- BaSeO4 (space group F-43m), in the unit cell of BaSO4: DFT-PBE computed band gap 3.3 eV
- Se5S (space group P1), +2% [001] uniaxial strain, lateral dimensions fixed: GW (G₀W₀@PBE) computed band gap 1.7 eV
- Ni8CN (space group Fm-3m): hybrid DFT (HSE06) computed band gap 0.0 eV
- Pt (space group Fm-3m), at 16 GPa: LAK computed band gap 0.0 eV; vs lab value: Pt (Fm-3m) at ambient pressure: band gap = 0 eV (a metal, no gap)
- W2MoCrN4 (space group P-3m1), uniaxial strain ε = +0.75% along [11-20]: DFT (LDA) (remark: doubtful) computed band gap 0.0 eV
- NiAs-type MoN (space group P63/mmc), -3% uniaxial strain along [1-100]: DFT-PBEsol computed band gap 0.0 eV; vs lab value: unstrained MoN (P63mc): band gap = 0 eV (a metal, no gap)
- Co3NiGe2 (space group Pm), shear strain of +1.5% between the [100] and [010] directions: vdW-DF-cx computed band gap 0.0 eV
- Hf2VTiSi4 (space group Pm), in the unit cell of Hf2ZrTiSi4: r²SCAN+SOC computed band gap 0.0 eV
- CuAlO2 (space group P63/mmc), in the unit cell of CuGaO2: WC computed band gap 1.6 eV
- MoO3 (space group Cmcm), -2.4% uniaxial strain along [001]: mBJ computed band gap 0.8 eV; vs lab value: unstrained MoO3 (Pnma): band gap = 2.8 eV (powder, diffuse reflectance)
- TaNb3S8 (space group P-6m2): DFT (r2SCAN) computed band gap 0.0 eV
- Si3C5 (space group P-43m): DFT (r2SCAN) computed band gap 1.7 eV